Calculated properties

Experimentally, Zn (P63/mmc) has a volume of 15.21 Å³/atom (diffraction). PBEsol gives hcp zinc metal (#194) a mean atomic volume of 13.9 Å³/atom.
PET-OMAD-S (machine-learned potential) predicts that sulfur(IV) oxide (#43) has a lowest Γ-point phonon frequency excluding acoustic modes (imaginary reported as negative) of 37.04 cm^-1.